According to DFT (PBEsol), Ag2CrInO4 in C2/m (remark: not the ground state) has a VRH shear modulus G of 36.96 GPa, a VRH Young's modulus of 102.0 GPa, a largest normal-mode wavenumber at the simulation cell's Brillouin-zone center of 643.1 cm-1, a largest local magnetic moment (spin contribution) of 2.536 Bohr magnetons, a ν (Hill average) of 0.379 and a longitudinal acoustic velocity (polycrystalline average) of 5.181 km s⁻¹.
At the MACE-MPA-0 (machine-learned potential) level, SrLaRu2Sn2 in P4mm shows a cell volume per atom of 25.9 Å^3/atom.
At the DFT (r2SCAN) level, Mo3In in Cmmm shows a cell volume per atom of 16.9 Å^3/atom.
At the r2SCAN+SOC level, Ti3Te2Se in R32 shows a calculated band-gap energy of 0.00 eV.
At the HSE03+SOC level, Cs2KRbS2 in P-4m2 shows a calculated smallest direct gap of 2.654 eV, a VRH shear modulus G of 5.70 GPa, a VRH Young's modulus of 15.28 GPa, an elastic stiffness constant C11 of 23.25 GPa, an elastic stiffness constant C12 of 14.97 GPa and an elastic stiffness constant C13 of 9.53 GPa.
According to hybrid DFT (HSE06), Ca2InGaAs2 in P4mm (under 3 GPa) (remark: without LO-TO splitting) has a highest optical phonon frequency at Γ of 272 cm-1.
According to DFT (r2SCAN), CsKIn2Pb2 in P4mm (strained +2.25% in shear between [100] and [001]) (remark: without LO-TO splitting) has a highest optical phonon frequency at Γ of 127 cm-1.
According to DFT (r2SCAN), MgHg5Se4Te2 in P3m1 has a length of lattice vector a of 4.442 angstrom, a length of lattice vector c of 21.80 angstrom, a ρ of 7.126 g/cm³, an average nearest-neighbor distance ⟨d_NN⟩ of 2.696 angstrom, a d_min(Te–first shell) of 2.792 angstrom and a longest Te bond length in the first coordination shell of 2.850 angstrom.
At the r2SCAN-L level, Ta2Zr4C3 in P3m1 shows a calculated band-gap energy of 0.00 eV.
According to DFT (PBEsol), FeSbS in P21/c has a cell volume per atom of 16.0 Å^3/atom. Experiment gives it a volume of 16.59 Å³/atom (diffraction).
At the DFT (r2SCAN) level, Ge2SSe in I-42d shows a ρ of 4.161 g/cm³, an average nearest-neighbor distance ⟨d_NN⟩ of 2.583 angstrom, a length of lattice vector a of 5.295 angstrom, a length of lattice vector c of 14.59 angstrom and an average Ge-site bond length (4 nearest neighbors) of 2.616 angstrom.
According to DFT (PBEsol), Ga2Al3BN2As4 in Cm has a cell volume per atom of 17.3 Å^3/atom.